compound & symmetry & experiment & functional & density of states N(E) averaged over approximately EF ± 0.4 eV [states/eV per atom] & arithmetic mean of the Voigt and Reuss shear moduli [GPa] & Young's modulus E in the Hill approximation [GPa] & Poisson's ratio (Voigt–Reuss–Hill average) & longitudinal wave speed cL in a polycrystal [km/s] & transverse elastic wave velocity in the polycrystal [km/s] \\
\hline
NbC & Immm & NbC (Fm-3m): shear modulus = 182 GPa, Young's modulus = 455 GPa (nanoindentation), Poisson's ratio = 0.22 (298 K) & r²SCAN & 0.355 & 205.7 & 506.0 & 0.230 & 8.703 & 5.155 \\